First-principles data

At the PET-OMAD, Reuss's bound at 300 K, on a structure that the potential relaxed and DFT didn't level, ReB4 in P63/mmc shows a bulk elastic modulus of 257 GPa.

At the HSEsol level, Cu3SbSe4 in I-42m shows a bulk elastic modulus of 68 GPa.

At the HSE06+D3 level, Ba4Ru3O10 in Cmce shows a bulk elastic modulus of 118 GPa. In experiments on it, the bulk modulus is 113.3 GPa (X-ray diffraction to 5.4 GPa).

According to HSEsol, ferroelectric LiNbO3 has a bulk elastic modulus of 124 GPa. In the lab, it shows a bulk modulus of 115.4 GPa (single crystal, 298 K, constant E, Reuss value from measured single-crystal elastic constants).

According to RPBE, L12 Ni3Si has a bulk elastic modulus of 199 GPa.

According to revTPSS, TbB4 in P4/mbm has a bulk elastic modulus of 187 GPa. As measured, it has a bulk modulus of 176.1 GPa (powder, 295 K, diamond-cell XRD to 10 GPa).

According to r2SCAN+rVV10, α-CsPbCl3 has a bulk elastic modulus of 27 GPa. In experiments on it, the bulk modulus is 20.5 GPa (cubic perovskite, single crystal, 323 K, adiabatic, Hill average from single-crystal elastic constants, ultrasonic pulse).

According to LAK, under hydrostatic pressure, GdFeO3 in Pnma has a bulk elastic modulus of 179 GPa. Measurements on GdFeO3 (Pnma) find a bulk modulus of 182 GPa (GdFeO3-type perovskite, isothermal, from high-pressure compression).

According to r2SCAN, Reuss's bound at 300 K, Ta4AlC3 MAX phase has a bulk elastic modulus of 242 GPa. Experimentally, it has a bulk modulus of 260 GPa.

According to LAK, wurtzite BeO in P63mc has a bulk elastic modulus of 220 GPa. In the lab, BeO (P63mc) shows a bulk modulus of 212 GPa.

At the MS2 level, rutile ZnF2 in P42/mnm shows a bulk elastic modulus of 115 GPa. In experiments on it, the bulk modulus is 105.2 GPa (adiabatic).

According to r2SCAN+rVV10, InN has a bulk elastic modulus of 144 GPa. Experimentally, it has a bulk modulus of 126 GPa (wurtzite).

According to r2SCAN0, zinc-blende BP in F-43m has a bulk elastic modulus of 178 GPa. When BP (F-43m) is measured, the bulk modulus is 173 GPa (zinc blende, elastic measurements).

At the revPBE+D3 level, CeB6 in Pm-3m shows a bulk elastic modulus of 175 GPa. In the lab, CeB6 (Pm-3m) shows a bulk modulus of 166 GPa (CaB6 type).

At the r2SCAN, Reuss's bound at 300 K level, Fe2As in P4/nmm shows a bulk elastic modulus of 102 GPa. In experiments on it, the bulk modulus is 168.6 GPa (high-pressure synchrotron X-ray diffraction).

At the HSE06 level, Li2O in Fm-3m shows a bulk elastic modulus of 88 GPa. In the lab, it shows a bulk modulus of 89 GPa (room temperature or extrapolated to static limit).

At the revTPSS level, antiferroelectric KCN shows a bulk elastic modulus of 14 GPa. In experiments on KCN (cubic, Fm-3m), the bulk modulus is 14.3 GPa (single crystal, 298 K, derived from single-crystal elastic constants).

According to BEEF-vdW, Reuss's bound, as under hydrostatic pressure, alpha-SnSe in Pnma has a bulk elastic modulus of 18 GPa. Measurements on it find a bulk modulus of 31.1 GPa (alpha-SnSe, GeS type, orthorhombic Pnma, synchrotron powder XRD in DAC).

According to revTPSS, Ca4LaO(BO3)3 in Cm has a bulk elastic modulus of 96 GPa.

At the r2SCAN+U, Reuss's bound, as under hydrostatic pressure level, clinopyroxene CaFeSi2O6 shows a bulk elastic modulus of 112 GPa. In experiments on it, the bulk modulus is 120 GPa (hedenbergite).

At the PBE0 level, Lu2O3 in Ia-3 shows a bulk elastic modulus of 160 GPa. Experiment gives it a bulk modulus of 139 GPa (293 K).

At the r2SCAN level, post-perovskite CaPtO3 shows a bulk elastic modulus of 168 GPa.

According to PBE, pyrite-type NiS2 in Pa-3 has a bulk elastic modulus of 95 GPa. Experimentally, NiS2 (Pa-3) has a bulk modulus of 109 GPa (vaesite, isothermal, linear P-V fit to 4 GPa, static compression).

According to vdW-DF3-opt2, GdPdBi in F-43m has a bulk elastic modulus of 81 GPa.

According to r2SCAN+D4, tetragonal WSi2 in I4/mmm has a bulk elastic modulus of 240 GPa. Experiment gives it a bulk modulus of 222 GPa.

According to r2SCAN0, SrIn2As2 in P63/mmc has a bulk elastic modulus of 54 GPa.

At the vdW-DF-cx, Reuss's bound, as under hydrostatic pressure level, paraelectric SbSI shows a bulk elastic modulus of 21 GPa.

According to r2SCAN+D3, C15 ZrCr2 has a bulk elastic modulus of 73 GPa. As measured, it has a bulk modulus of 162 GPa (C15).

According to vdW-DF3-opt2, cubic TlMnCl3 has a bulk elastic modulus of 40 GPa.

According to OFR2, epsilon-FeSi in P213 has a bulk elastic modulus of 240 GPa. When it is measured, the bulk modulus is 178 GPa (X-ray diffraction in a diamond anvil cell).

According to r2SCAN, Reuss's bound at 300 K, chalcopyrite CuGaS2 has a bulk elastic modulus of 82 GPa. Experiment gives it a bulk modulus of 96 GPa.

At the PBEsol level, PbF2 in Fm-3m shows a bulk elastic modulus of 76 GPa. Experiment gives PbF2 (Fm-3m) a bulk modulus of 63 GPa (at 296 K, from adiabatic elastic data).